Simulation summary

A sheet of GeI2 (R-3m) (3 layers) was studied in LDA, where its theoretical electronic band gap equals 1.9 eV. In the lab, bulk GeI2 (P-3m1) shows a band gap of 2.59 eV (optical measurement).
A sheet of 2H beta-GaSe (1-layer slab) was studied in HSE06@PBE, where its theoretical electronic band gap equals 2.9 eV. Experiment gives GaSe (P63/mmc) a band gap of 2.3 eV (film, 3 layers, 77 K, scanning tunnelling spectroscopy).
The (0001) face of α-quartz SiO2 (9.1 Å thin film) was studied in LDA, where its theoretical electronic band gap equals 3.8 eV. As measured, SiO2 (P3221) has an optical gap of 8.5 eV (the onset of absorption, not the exciton's peak, at 80 K, by optical absorption, on a single crystal).
Within PBEsol, the (110) face of MgGeP2 (I-42d) (4.1 Å thin film) is found to have a theoretical electronic band gap of 1.3 eV. When bulk MgGeP2 (sphalerite, F-43m) is measured, the band gap is 2.0 eV.
The (11-20) surface of ilmenite-type ZnGeO3 (R-3) (5.0 Å film) was studied in r2SCAN+D3(BJ), where its theoretical electronic band gap equals 2.7 eV.
Within HSE06@PBE, the (11-20) surface of wurtzite GaAs (P63mc) (4.0 Å film) is found to have a theoretical electronic band gap of 2.4 eV. As measured, bulk GaAs (F-43m) has a band gap of 1.4 eV (300 K).
Within SCAN, the (10-10) face of Sc2InN3 (P-3m1) (11.1 Å thin film) is found to have a theoretical electronic band gap of 0.5 eV.
The (0001) face of alpha-Ga2O3 (R-3c) (4.5 Å thin film) was studied in PBE0@PBE, where its theoretical electronic band gap equals 4.7 eV. Experimentally, bulk Ga2O3 (α, corundum, R-3c) has a band gap of 5.1 eV.
CdZn3O4 (P3m1) was studied in HSEsol, where its theoretical electronic band gap equals 1.6 eV. When CdZn3O4 (alloy, P63mc) is measured, the band gap is 2.46 eV (film, near-band-edge luminescence).
CdO (Fm-3m) was studied in HSE06 (remark: doubtful: the step to a band edge, which was taken from another method's bands, may not hold here), where its theoretical electronic band gap equals 0.8 eV. When CdO (Fm-3m) is measured, the optical gap is 2.2 eV.
Si3Ge2Sn (P3m1) was studied in PBEsol, where its theoretical electronic band gap equals 0.0 eV.
Within r2SCAN+D3(BJ), a sheet of In2TeSe (R3m) (1-layer slab) is found to have a theoretical electronic band gap of 1.6 eV.
A sheet of 3R-WS2 (2L) was studied in PBE0@PBE, where its theoretical electronic band gap equals 2.6 eV. When WS2 (R3m) is measured, the optical gap is 1.95 eV (film, 1 layer, 295 K, micro-photoluminescence peak).
Within PBE, Ga2Al2Sb3As (Fmm2) is found to have a theoretical electronic band gap of 0.3 eV.
A sheet of As4S3Se3 (Cm) (3L) was studied in PBE0@PBE, where its theoretical electronic band gap equals 1.8 eV. As measured, bulk As4S3Se3 (amorphous) has an optical gap of 2.0 eV.
Within WC, TiZrO4 (I4_1/a) is found to have a theoretical electronic band gap of 3.1 eV. Experimentally, TiZrO4 (alloy, Pbcn) has a band gap of 3.65 eV (diffuse reflectance at room temperature).
The (001) face of Si (C2/m) (d_slab = 11.1 Å, hydrogen termination) was studied in r2SCAN, where its theoretical electronic band gap equals 1.3 eV. Experiment gives bulk Si (α) a band gap of 1.1 eV.
Within RPBE+D3, a sheet of Janus SnSSe (1-layer slab) is found to have a theoretical electronic band gap of 1.0 eV. In experiments on SnSSe (alloy, P-3m1), the band gap is 1.59 eV (nanostructure, diffuse reflectance).
alpha-TeO2 (P4_12_12) was studied in PBE, where its theoretical electronic band gap equals 2.8 eV. Experimentally, it has a band gap of 3.69 eV (powder, 295 K, diffuse reflectance).
A (010) film of Ga2AlP3 (approx. thickness: 12 Å, orientation: {110} (parent cubic basis)) was studied in HSE06@PBE, where its theoretical electronic band gap equals 1.9 eV.
Within HSE06@PBE, SnGeSi2O8 (Immm) is found to have a theoretical electronic band gap of 4.4 eV.
The (010) surface of Cd4S2SeTe (Cm) (6.4 Å film) was studied in HSE06@PBE, where its theoretical electronic band gap equals 2.5 eV.
Sc3Al2InN6 (Cm) was studied in MS2, where its theoretical electronic band gap equals 1.6 eV.
Within r2SCAN, the (010) face of PdIn2 (I4/mmm) (9.1 Å thin film) is found to have a theoretical electronic band gap of 0.0 eV.